Q: What does DFT (PBEsol) give for Ru2 Si2 U1 (space group I4/mmm, #139)?
A: The lattice constant a is 4.101 Å and the lattice constant c is 9.474 Å.
In experiments on it, a = 4.124, c = 9.582 Å (body-centred tetragonal).

Q: What does RPBE give for AsI3 (space group R-3) (remark: it relaxed far from the starting structure)?
A: The lattice constant a is 8.597 Å and the lattice constant c is 29.632 Å.
As measured, it has a = 7.19, c = 21.36 Å (trigonal, D0_5 type).

Q: What does optB88-vdW give for B2 RhAl?
A: The volume is 13 Å³ per atom.

Q: What does vdW-DF2 give for B12 Zr1 (space group Fm3̄m, #225)?
A: The elastic constant C33 is 423 GPa, the elastic constant C44 is 242 GPa and the elastic constant C66 is 242 GPa.
As measured, B12 Zr1 (Fm-3m) has a C44 of 265 GPa (low-temperature measurement).